According to PBE+SOC, HfNbC₂ [R3̄m] has a D(E) averaged from about 0.2 eV below to about 0.2 eV above EF of 0.315 states/eV per atom and a mean magnitude of the group velocity on the Fermi surface of 6.406 10⁵ m/s.

According to r2SCAN meta-GGA, AuCu3-type YIn3 [Pm-3m] (at 4 GPa) has a D(E) averaged from about 0.2 eV below to about 0.2 eV above EF of 0.424 states/eV per atom.

At the DFT-LDA level, Zr2NbCN2 [I4mm] shows a D(E) averaged from about 0.2 eV below to about 0.2 eV above EF of 0.304 states/eV per atom.

According to r2SCAN meta-GGA, body-centered cubic molybdenum ((001) in-plane biaxial strain of +1.6%) has a D(E) averaged from about 0.2 eV below to about 0.2 eV above EF of 0.577 states/eV per atom, a mean magnitude of the group velocity on the Fermi surface of 8.095 10⁵ m/s, an intraband plasma frequency ωp (isotropic average) of 8.413 eV, an ab-plane unscreened plasma frequency of 8.354 eV, an intraband plasma frequency ωp (E ∥ c) of 8.531 eV and a ρ × λ (directional average) of 6.451 10⁻¹⁶ Ω m². Experimentally, Mo (Im-3m) has a product of resistivity and mean free path of 6.2 10⁻¹⁶ Ω m² (film, 295 K, by Fuchs' model, Fuchs-Sondheimer fit of resistivity against thickness). Experimentally, unstrained Mo (Im-3m) has a plasma energy of 5.78 eV (from infrared Drude fit, optical) and a plasma energy of 7.2 eV (295 K, Drude fit).